DFT results

- tetragonal YInN$_2$ (P4/nmm), +1.5% (001) biaxial strain, out-of-plane dimension fixed: GGA-PBE frequency of the lowest Γ-point optical mode (negative values denote imaginary frequencies) 59.69 cm-1
- orthorhombic Ba$_2$LaCu$_3$O$_7$, (001) plane strained biaxially by +3%: GGA-PBEsol cell volume per atom 14 Å^3/atom
- tetragonal TaSi$_2$ (I4/mmm): PET-OMAD-S (machine-learned potential) cell volume per atom 14 Å^3/atom; vs experiment: TaSi2 (P6422): volume 14.47 Å³/atom (diffraction)
- tetragonal In$_3$PSb$_2$ (I4/mmm), under 1 GPa pressure: PET-MAD-S 1.6 (machine-learned potential) cell volume per atom 25 Å^3/atom
- TiBiFe2O6 (R3): GGA-PBE electronic density of states near the Fermi level (within about 0.2 eV) 0.746 states/eV per atom, spin polarisation near the Fermi level 19.37 %, maximum atom-resolved spin moment 3.503 μB
- rhombohedral ScTaC$_2$ (R$\bar{3}$m), +1.6% (0001) biaxial strain, out-of-plane dimension fixed: GGA-PBEsol electronic density of states near the Fermi level (within about 0.2 eV) 0.151 states/eV per atom, average band velocity magnitude at E$_F$ 5.892 10⁵ m/s, energy relative to the unstrained structure 11.00 meV/atom, mean in-plane normal stress in the tension-positive convention 9.261 GPa
- tetragonal Bi$_2$OSCl$_2$ (P$\bar{4}$m2): GGA-PBEsol heat of formation -0.8 eV/atom
- cubic Mo$_2$Co (Fm$\bar{3}$m): MS2 (remark: not the ground state; doubtful) maximum atom-resolved spin moment 1.159 μB